Simulation summary

[PBEsol] ordered CdSe₀.₅Te₀.₅ in R3m, no. 160: softest optical mode frequency at q = 0 (negative if unstable) = 30.31 cm⁻¹
[PBEsol] sulvanite-type Cu₃TaS₄ in P4̄3m, no. 215: softest optical mode frequency at q = 0 (negative if unstable) = 90.30 cm⁻¹, average high-frequency dielectric constant = 6.393, orientationally averaged refractive index in the long-wavelength limit = 2.528, birefringence (n_e − n_o) = 0.000; vs observed: Cu3TaS4 (P-43m): refractive index 2.19 (film, at 852 nm, optical interference fringes)
[PBEsol] MgSiCSe in R3m, on the lattice of MgGeCSe: softest optical mode frequency at q = 0 (negative if unstable) = 104.5 cm⁻¹
[MACE-MPA-0 (machine-learned potential)] Ba₂InSbTe₅ in Cmc2₁, no. 36: softest optical mode frequency at q = 0 (negative if unstable) = 21.92 cm⁻¹